DFT results

## Al1 Ba1 Hf1 Ir1 (F4̄3m)
DFT-HSE06 results
volume per atom: 20.2 Å3/atom

## Pt1 Te1 (P6₃/mmc)
optB88-vdW results
volume per atom: 23.1 Å3/atom
experiment: volume = 19.93 Å³/atom (diffraction)

## ordered AgCdI₂.₅Cl₀.₅ (Cm)
PET-OMAD-S (machine-learned potential) results
remark: doubtful: it relaxed to a cell whose proportions differ from the given one's by over 8%
volume per atom: 33.5 Å3/atom

## α-KrF2 (I4/mmm), at 4 GPa
HSE06+D3 results
volume per atom: 16.0 Å3/atom

## Mg5STe4 (I-4m2)
LAK results
volume per atom: 31.9 Å3/atom

## Cu3 In2 Mg1 (P3̄m1)
DFT-PBEsol results
volume per atom: 15.9 Å3/atom

## W2Ru2CuAl3 (P4mm)
LAK results
volume per atom: 14.9 Å3/atom

## Au1 K1 Na2 Se2 (Pnnm)
N12 results
volume per atom: 27.0 Å3/atom

## Ge1 Mo6 Si2 (P6̄2m)
DFT-r2SCAN results
volume per atom: 14.8 Å3/atom

## Ge3 Pb1 (I4̄2d)
r2SCAN+rVV10+SOC results
volume per atom: 26.5 Å3/atom

## Al3 Ir1 Nb2 (P6₃/mmc)
DFT-HSE06 results
volume per atom: 15.3 Å3/atom

## Hf1 O6 Sn1 Ti1 (P312)
SevenNet-l3i5 (machine-learned potential) results
volume per atom: 11.8 Å3/atom

## Ba1 Li1 Sb2 Sc1 (I4̄m2)
DFT-PBEsol results
volume per atom: 28.7 Å3/atom

## wurtz-stannite Cu₂ZnSiS₄, (001) biaxial strain, ε = -0.75%
PET-MAD-S 1.6 (machine-learned potential) results
volume per atom: 17.7 Å3/atom
experiment: unstrained Cu2ZnSiS4 (Pmn21): volume = 18.26 Å³/atom (296 K, diffraction)

## Ba1 Sc2 Y1 (P4/mmm)
DFT-r2SCAN results
volume per atom: 34.5 Å3/atom

## chalcopyrite MgGeSb₂
DFT-r2SCAN results
volume per atom: 31.4 Å3/atom

## Ba1 Mg1 O2 (P4/mmm)
DFT-PBEsol results
volume per atom: 16.4 Å3/atom

## Pb5 Pt6 Sn1 (R32), (0001) biaxial strain, ε = -2.25%
OFR2 results
volume per atom: 21.0 Å3/atom

## Ag3 Mg2 Sr1 (P6/mmm)
DFT-PBEsol results
volume per atom: 22.1 Å3/atom

## Cd1 Cu2 S2 Se2 Sn1 (Fmm2)
PET-OMat-S (machine-learned potential) results
volume per atom: 23.5 Å3/atom

## Y3CuZn2 (P4/mmm)
DFT-r2SCAN results
volume per atom: 22.0 Å3/atom

## As2 Cd2 Ge2 P2 Pb1 Sn1 (P1)
DFT-r2SCAN results
volume per atom: 24.5 Å3/atom

## Pd4 W1 (R3̄m)
r2SCAN-L results
volume per atom: 15.4 Å3/atom

## Br4 Ca1 Ra1 (C2/m)
r2SCAN+D4 results
volume per atom: 35.1 Å3/atom

## Ir1 Mg1 Ni1 Zr1 (F4̄3m)
DFT-PBEsol results
volume per atom: 15.5 Å3/atom

## Ga1 Ti2 Zn1 (P4/mmm)
DFT-HSE06 results
volume per atom: 15.4 Å3/atom

## Nb1 Te1 (P6₃/mmc)
DFT-PBEsol results
volume per atom: 20.9 Å3/atom

## Co1 Rh3 Si8 (P422)
DFT-PBEsol results
volume per atom: 13.4 Å3/atom

## La4NiPt3Zn2 (Cm)
DFT-PBEsol results
volume per atom: 21.5 Å3/atom

## ordered Ca₀.₂₅Sr₀.₇₅S (Cmmm)
optB88-vdW results
volume per atom: 26.6 Å3/atom

## BAl3P3Sb (Amm2)
DFT-PBEsol results
volume per atom: 19.9 Å3/atom

## Sc2Mg (Cmcm)
vdW-DF-cx results
volume per atom: 23.2 Å3/atom